DFT results

wurtzite AlP [P63mc] by PBE0 => calculated band gap 3.4 eV [experiment: AlP (zinc blende, F-43m): band gap = 2.43 eV (298 K)]
KNaO [F-43m] by HSE06@PBE => calculated band gap 3.1 eV
In2GaAl2Sb5 [R3m], ε_[1-100] = +0.5%, uniaxial by r²SCAN+rVV10 (remark: doubtful: so small a gap may close between the k-points) => calculated band gap 0.0 eV
wurtzite gallium antimonide by HSE06 => calculated band gap 0.5 eV [experiment: GaSb (P63mc): band gap = 0.84 eV (nanostructure, monochromated valence EELS onset)]
Na2CuP [Cmcm], +2.4% [100] uniaxial strain, lateral dimensions fixed by BLYP+D3 => calculated band gap 0.7 eV
ZrVWC2 [R3m] by TPSS => calculated band gap 0.0 eV
AuAgBrI [P3m1] by LDA (remark: doubtful: the gap is so narrow that the bands may be crossed or inverted) => calculated band gap 0.1 eV
FeB (iron monoboride) [Pnma], (010) plane strained biaxially by +2% by PBEsol => calculated band gap 0.0 eV [experiment: unstrained FeB (Pnma): band gap = 0 eV (a metal, no gap)]
LaYTaNbO8 [P2] by r2SCAN => calculated band gap 4.0 eV
Zr2Sn2Te3Se5, sheet, on the lattice of Zr2Ti2Te3Se5 by PBE => calculated band gap 0.0 eV
Sn2GeSi3N8 [C2] by PBE => calculated band gap 1.7 eV
Ti2V2CN [I-4m2] by PBE => calculated band gap 0.0 eV